DFT results

r2SCAN-L run on cubic Laves phase SmRh2 finished: length of lattice vector a = 7.606 Å [lab value: a = 7.537 Å (powder X-ray diffraction at room temperature)]
vdW-DF-cx run on orthorhombic arsenic(V) oxide finished: length of lattice vector a = 4.665 Å, b-axis lattice constant = 8.463 Å, c-axis lattice parameter = 8.731 Å [lab value: a = 4.626, b = 8.45, c = 8.646 Å (diffraction, on the paper's own axes)]
BLYP run on tetragonal LiGdF4 (gadolinium lithium fluoride) (space group I4_1/a) finished: length of lattice vector a = 5.315 Å, c-axis lattice parameter = 11.150 Å
rVV10 run on scheelite strontium tungstate (space group I4_1/a) finished: length of lattice vector a = 5.465 Å, c-axis lattice parameter = 12.017 Å [lab value: a = 5.408 Å (X-ray powder diffraction)]